We ran PBE+D3(BJ) on monoclinic MoWTe4 [Pm, no. 6] (ε_biax = -3% in the (001) plane, all other strains zero) (remark: doubtful) and found that its strain energy is 28.36 meV atom⁻¹. When trigonal Co2Ir [P-3m1, no. 164] (-1.2% strain applied along the [0001] axis) is calculated with r2SCAN meta-GGA (remark: not the ground state), the theoretical bandgap is 0.00 eV. We ran PET-OMAD-S (machine-learned potential) on ScGa2AlN4 [Pm] and found that its lowest optical phonon frequency at Γ (imaginary shown as negative) is 127.5 cm⁻¹. When monoclinic AlGaO3 (uniaxial [010] strain of +3%, laterally clamped) is calculated with PBE0@PBE, the theoretical bandgap is 5.30 eV. In the lab, AlGaO3 (alloy, R-3c) shows a band gap of 6.45 eV (film, XPS energy-loss onset). We ran DFT (PBE) on monoclinic BiCsO2 [C2/c, no. 15] and found that its lowest optical phonon frequency at Γ (imaginary shown as negative) is 40.99 cm⁻¹. We ran PBE+D3(BJ) on BiSbSTe2 [R3m] (remark: without LO-TO splitting) and found that its top zone-centre optical mode is 196 cm⁻¹. When monoclinic SnPbZn2 [Pm, no. 6] (in the unit cell of Zn2PbBi) is calculated with revPBE, the density of electronic states g(E) within roughly 0.2 eV on either side of the Fermi level is 0.440 states/eV per atom and the average Fermi velocity is 10.09 10⁵ m/s. When rhombohedral AlFeLa2O6 [R-3, no. 148] is calculated with SevenNet-l3i5 (machine-learned potential), the bulk elastic modulus is 143 GPa. We ran GW (G0W0 from PBEsol) on Hf3ZrO8 [P-4m2] and found that its theoretical bandgap is 6.11 eV. When TiMnO3-II (at a pressure of 4 GPa) is calculated with TPSS, the largest on-site spin moment is 3.975 μ_B. In experiments on TiMnO3 (R3c) at ambient pressure, the ordered moment is 3.9 μB (for Mn, 2 K, neutron diffraction). When TlBiSeTe [R3m] (-3% biaxial strain in the (0001) plane) is calculated with DFT (PBEsol), the εzz (z normal to the (0001) plane) is 3.632 %. We ran PW91 on a freestanding sheet of Ti2S3Se (remark: doubtful) and found that its density of electronic states g(E) within roughly 0.2 eV on either side of the Fermi level is 0.157 states/eV per atom. We ran PET-MAD-S 1.6 (machine-learned potential) on trigonal AlMgLiF6 [P312, no. 149] (remark: without LO-TO splitting) and found that its top zone-centre optical mode is 578 cm⁻¹. We ran MACE-MPA-0 (machine-learned potential) on monoclinic HgZn2S2Se [Cm, no. 8] and found that its V/N is 23.4 Å³/atom. When tetragonal ZrHfCa2O6 [P4/mmm, no. 123] is calculated with r2SCAN meta-GGA, the enthalpy of formation is -3.44 eV/atom. When rhombohedral FeCo [R-3m, no. 166] is calculated with r2SCAN meta-GGA (remark: doubtful: it includes the strain energy of another functional's geometry), the enthalpy of formation is 0.03 eV/atom.